potassium manganese sulfide (K$_{2}$MnS$_{2}$) (Ibam) | LDA | m$_{h}$* (harmonic average over directions): 0.850 m₀ | largest on-site spin moment: 4.539 μB; vs measured: ordered moment = 2.279 μB (orthorhombic K2MnS2 type, single crystal, for Mn, 4 K, single-crystal neutron diffraction)
cadmium tin oxide (CdSnO$_{3}$) (R32), -3% equibiaxial strain in (0001) | r2SCAN (remark: doubtful) | m$_{h}$* (harmonic average over directions): 1.440 m₀
Na$_{2}$CuClBr$_{2}$ (P3m1) | PBE+D3(BJ) (remark: doubtful) | m$_{h}$* (harmonic average over directions): 2.353 m₀
cesium selenide (Cs$_{2}$Se) (P6$_{3}$/mmc) | LDA (remark: doubtful) | m$_{h}$* (harmonic average over directions): 0.746 m₀
Bi$_{2}$InSbTe$_{6}$, isolated sheet | PBE (remark: doubtful) | m$_{h}$* (harmonic average over directions): 0.369 m₀
HfZr$_{2}$SiO$_{8}$ (Cm) | WC (remark: doubtful) | m$_{h}$* (harmonic average over directions): 5.686 m₀
zinc-blende ZnSe, -2.4% uniaxial strain parallel to [110] | PBE | m$_{h}$* (harmonic average over directions): 0.223 m₀ | E(ε) − E(0): 3.488 meV atom⁻¹ | uniaxial stress (tension positive): -1.868 GPa; vs measured: unstrained ZnSe (zincblende, F-43m): hole mass = 0.6 m_e
GeSiN$_{2}$O (P2$_{1}$), +1.5% equibiaxial strain in (100) | PBEsol (remark: doubtful) | m$_{h}$* (harmonic average over directions): 6.512 m₀